nickeline (NiAs) (P63/mmc) by r²SCAN => volume 14.1 Å³ per atom [observed: volume 14.07 Å³/atom (diffraction)]
ordered PbSe$_{0.75}$S$_{0.25}$ (Pm$\bar{3}$m, no. 221) by r²SCAN => volume 28.6 Å³ per atom
simple cubic elemental silicon, -1% isotropic strain within the (111) plane by r2SCAN+D3(BJ) => volume 15.6 Å³ per atom [observed: unstrained Si (Fd-3m): volume 20.02 Å³/atom (300 K, diffraction)]
ordered Cd$_{0.5}$Hg$_{0.5}$S$_{0.5}$Se$_{0.5}$ (Pmm2, no. 25) by PET-OMat-S (machine-learned potential) => volume 28.4 Å³ per atom